Computed values

Calculations on the wolframite-type zinc molybdenum oxide(001) surface (film 4.9 angstroms in thickness) with DFT-LDA yield a calculated band gap of 3.06 eV. When bulk ZnMoO4 (wolframite, P2/c) is measured, the band gap is 3.22 eV. With r²SCAN, we obtain for tungsten diboride (WB2) [C2/m] a calculated band gap of 0.00 eV. When WB2 (P63/mmc) is measured, the band gap is 0 eV (metallic, no gap). With HSE, we obtain for the D022 niobium trialuminide(100) surface (film 9.6 angstroms in thickness) a calculated band gap of 0.00 eV. Experiment gives bulk NbAl3 (tI8 (Al3Ti type), I4/mmm) a band gap of 0 eV (a metal, no gap). Calculations on the In2Zn2O5(11-20) surface [R3m] (film 6.9 angstroms in thickness) with N12 yield a calculated band gap of 1.18 eV. Measurements on In2Zn2O5 (phase not stated) find a band gap of 2.8 eV (n-type conducting).